Computed values

* Cd$_2$GeMnO$_5$ (P4/nmm, no. 129): DFT (r2SCAN) largest atomic spin magnetic moment 4.500 Bohr magnetons
* trigonal barium disilicide (P-3m1, no. 164): DFT (LDA) mean atomic volume 24.2 Å^3/atom [lab value: volume 25.20 Å³/atom (diffraction)]
* C$_2$K$_2$Pd (P-3m1, no. 164), under biaxial strain of -1.5% in the (10-10) plane: PET-OMAD-S (machine-learned potential) energy difference ΔE with respect to the unstrained lattice 5.513 meV atom⁻¹, average in-plane stress (tensile positive) -2.466 GPa
* bismuth phosphate (Cmcm, no. 63): DFT-PBEsol unit-cell edge length a 6.995 angstrom, cell parameter along the b axis 6.340 angstrom, cell length c 7.186 angstrom, volumetric mass density 6.335 g/cc, nearest-neighbor distance averaged over all atoms 1.688 angstrom, d$_{min}$(Bi–first shell) 2.400 angstrom [lab value: BiPO4 (P21/m): density 6.323 g/cm³]
* ScBi2BO6 (R3): DFT-PBE volumetric mass density 6.568 g/cc, nearest-neighbor distance averaged over all atoms 1.821 angstrom, unit-cell edge length a 5.401 angstrom, cell length c 17.11 angstrom, mean distance between the boron site and the 6 closest atoms 2.265 angstrom
* NbSSe (R3m, no. 160), under biaxial strain of +0.8% in the (0001) plane: GFN1-xTB (tight binding) average DOS within approximately ±0.2 eV of the Fermi level 1.464 states/eV per atom, average band velocity magnitude at E$_F$ 1.153 10⁵ m/s, energy difference ΔE with respect to the unstrained lattice 0.940 meV atom⁻¹, average in-plane stress (tensile positive) 0.902 GPa
* willemite-II Si3N4 (I-43d): DFT-PBE lowest q = 0 optical phonon frequency ν$_{opt}$ (minus sign if imaginary) 276.4 cm^-1, average ε$_∞$ 4.696 [lab value: Si3N4 (P63/m): electronic permittivity 4]
* theta-tantalum nitride: revTPSS D(E$_F$) 0.032 states/eV per atom